| Crystal | Space group | Method | Remark | Result | measured |
|---|---|---|---|---|---|
| BaSr2Ga4O9 | No. 155 | r2SCAN | doubtful | ΔE_f -2.38 eV atom⁻¹ | - |
| CaCu3B | No. 99 | HSE06 | - | ΔE_f -0.02 eV atom⁻¹ | - |
| PdMgF6 | R-3 | LDA | - | average volume per atom 11.2 Å3/atom | volume 12.06 Å³/atom (diffraction) |
| HfSn2S5Se | No. 156 | HSE06+D3(BJ) | - | calculated lowest direct band-gap energy E_dir 2.292 eV; hole effective mass m_h* harmonically averaged over directions 0.319 mₑ | - |